Computed values

L10 CoPt, without spin polarization by PBE -> electronic density of states near the Fermi level (within about 0.4 eV) 2.204 states/eV per atom, Drude ħω_p (rms average over x, y and z) 7.615 eV, Drude ħω_p (ab-plane component) 7.683 eV, c-axis unscreened plasma energy 7.478 eV, direction-averaged ρλ 2.984 10⁻¹⁶ Ω m², (ρλ)_ab 2.931 10⁻¹⁶ Ω m²
FeI2 (space group P-3m1), -3% biaxial strain in the (0001) plane by LDA -> electronic density of states near the Fermi level (within about 0.4 eV) 1.230 states/eV per atom, maximum site-projected spin moment 3.214 μB [lab value: unstrained FeI2 (P-3m1): ordered moment = 3.7 μB (for Fe)]
Ge4S5Se2Te (space group Cm, No. 8) by PBE -> electronic density of states near the Fermi level (within about 0.4 eV) 0.306 states/eV per atom
W3ReS4Se4 (space group P3m1, No. 156), external pressure of 4 GPa by r2SCAN+rVV10 -> electronic density of states near the Fermi level (within about 0.4 eV) 0.216 states/eV per atom